Simulation summary

formula, space group, case, measured, theory, resistivity at 300 K [μΩ cm]
Pd, Fm-3m, +3.38% shear strain between [110] and [001], "unstrained Pd (Fm-3m): resistivity = 10.73 μΩ cm (polycrystal, 298 K)", PBEsol, 8.1
HfRuPtSi2, "I-4m2, tetragonal", -, -, PBEsol, 21.8
hcp Hf, -, -, resistivity = 35.5 μΩ cm (hcp), r2SCAN, 27.4
HfVB2, "P4/mmm, tetragonal", -, -, PBEsol, 9.2
white tin (Sn), -, "+2.4% biaxial strain parallel to (001), zero out-of-plane strain", "unstrained Sn (body-centered tetragonal, I41/amd): resistivity = 11 μΩ cm (293 K)", PBEsol, 12.0
YNi2B2C, "I4/mmm, tetragonal", -1% biaxial strain parallel to (001), "unstrained YNi2B2C (I4/mmm): resistivity = 50 μΩ cm (polycrystal, 300 K, four-probe)", PBEsol, 31.6
TaMoCN, "P3m1, trigonal", -, -, PBEsol, 24.5
LaSe, "Fm-3m, cubic", in the unit cell of LaS, "unstrained LaSe (NaCl type, Fm-3m): resistivity = 50 μΩ cm", PBEsol, 13.3
CsCl-type CaCd, -, -, -, PBEsol, 11.0
CaAl2Ga2, "P-3m1, trigonal", -, -, PBEsol, 25.7
AlB2-type ZrB2, -, "uniaxial ε_[11-20] = +1.6%, ε⊥ = 0", "unstrained ZrB2 (AlB2 type, P6/mmm): resistivity = 9.2 μΩ cm (293 K)", r2SCAN, 5.6
rocksalt TaC, -, P = 10 GPa, TaC (Fm-3m) at ambient pressure: resistivity = 25 μΩ cm (298 K), PBEsol, 13.0